Computed values

Compound & Space group & Case & Theory & Remark & Result & expt. \\
\hline
(1 1 0)-oriented cubic Ra2PbTeO6 surface & Fm-3m, no. 225 & 6.2 Å film & HISS & doubtful: it includes the strain energy of another functional's geometry & surface energy σ 0.50 J/m^2 & - \\
orthorhombic strontium calcium zinc oxide (SrCaZn2O4) & Pmn2_1, no. 31 & - & PBEsol & - & mean atomic volume 12.7 Å³/atom & - \\
monoclinic ZrSnS3Se & Cm, no. 8 & - & rVV10 & - & DOS near E_F (about ±0.2 eV) 0.163 states/eV per atom; Hill-averaged shear modulus G_H 17.29 GPa; Young's modulus (Voigt–Reuss–Hill average) 44.36 GPa; Poisson's ratio (Voigt–Reuss–Hill average) 0.283 & - \\
cubic W-Cr-Fe-Al compound WCrFeAl & F-43m, no. 216 & substitutional Ga on the Al site (GaAl), 1 in 8 & r²SCAN & doubtful: the cells may be in different spin or electronic states, so their differences needn't come from the stated change & a-axis length 5.905 angstrom; ⟨d⟩ from the doped site to its 8 NNs 2.553 angstrom; per-atom volume change ΔV/V_0 0.735 % & - \\
orthorhombic Sc-Fe-In compound ScFeIn5 & Pmmm, no. 47 & - & HISS & - & DOS near E_F (about ±0.4 eV) 0.278 states/eV per atom; largest atomic spin magnetic moment 2.925 μ_B & - \\
(1 0 1)-oriented tetragonal ordered Ba0.8Sr0.2Zn surface & P4/mmm, no. 123 & 11.6 Å film & HSE06 & - & theoretical band gap 0.00 eV & - \\
monoclinic niobium tungsten molybdenum carbide (NbWMo2C2) & P2_1, no. 4 & (0 0 1) surface, 12.1 Å film & r²SCAN & - & average nearest-neighbor distance 2.090 angstrom; height difference between the highest and lowest nuclei in the film 10.68 angstrom; minimum interatomic distance 2.010 angstrom & - \\
monoclinic Cr-Co compound CrCo5 & C2/m, no. 12 & - & MACE-MPA-0 (machine-learned potential) & - & mean atomic volume 10.8 Å³/atom & - \\
RbLiSnF6 & P312 & - & r2SCAN+D3(BJ)-ATM & - & theoretical largest gap near E_F 6.599 eV; theoretical occupied-unoccupied gap 6.599 eV & - \\
tetragonal HfSeTe & I-4m2, no. 119 & - & r²SCAN & - & a-axis length 7.945 angstrom; unit cell dimension c 11.20 angstrom & - \\
rock salt AmP & - & - & PBEsol & - & mean atomic volume 22.3 Å³/atom & volume 23.29 Å³/atom (diffraction) \\
(1 0 0)-oriented monoclinic ordered Ga0.7Al0.3 surface & C2/m, no. 12 & 14.8 Å film & HSE12s & - & vacuum work function 4.19 eV & - \\
HfCoSi2 & Cmcm & (001) surface, 5.8 Å film & HSE06 & - & DOS near E_F (about ±0.2 eV) 0.374 states/eV per atom & - \\
tetragonal ordered Y4Ge2.5Sn0.5 & I-4, no. 82 & - & PBEsol & - & E_form -0.91 eV/atom & - \\
rhombohedral LuOBr & R-3m, no. 166 & - & r2SCAN+D3(BJ) & - & hole effective mass m_h* harmonically averaged over directions 1.698 m_e & - \\
Mn4GaAl & Cmmm & (100) surface, 3.9 Å film & PBEsol & doubtful & DOS near E_F (about ±0.2 eV) 0.890 states/eV per atom; spin polarisation of the electronic states near the Fermi level -2.68 %; largest atomic spin magnetic moment 1.066 μ_B & - \\
tetragonal iron cobalt hafnium silicide (FeCoHfSi2) & I-4m2, no. 119 & - & PBEsol & - & DOS near E_F (about ±0.2 eV) 0.523 states/eV per atom; Hill-averaged shear modulus G_H 111.4 GPa; Young's modulus (Voigt–Reuss–Hill average) 283.0 GPa; elastic tensor component C11 329.4 GPa; elastic tensor component C12 149.0 GPa; elastic tensor component C13 134.6 GPa & - \\
Mo2SeTe3 & P2/m & sheet, 1 layer & WC & doubtful & electron affinity χ 3.77 eV & - \\
trigonal tin antimonide (SnSb11) & P3m1, no. 156 & neutral Sb self-interstitial (Sb_i), 48-atom cell, Sb-rich & PBEsol & - & ΔE_f 2.21 eV & - \\
monoclinic hafnium manganese oxide (HfMnO4) & P2/c, no. 13 & (0 1 0) surface, 10.3 Å film & HSE06 & not the ground state & net magnetization 0.50 Bohr magnetons per atom & - \\
tin platinum selenide (SnPtSe4) & - & isolated sheet & r²SCAN & - & ionization potential (IP) 5.78 eV & - \\
(0 0 1)-oriented orthorhombic Mn-Ga compound Mn5Ga6 surface & Immm, no. 71 & 17.7 Å film & EV93 & - & net magnetization 1.37 Bohr magnetons per atom & - \\
Ga2AlAs2Sb & P3m1 & Te substituting for As (site 1 of 4), 1 in 12 & PBEsol & - & theoretical occupied-unoccupied gap 0.000 eV & - \\
monoclinic scandium gallium oxide (ScGaO3) & C2/c, no. 15 & (0 0 1) surface, 5.3 Å film & TM & - & ionization potential (IP) 6.30 eV & - \\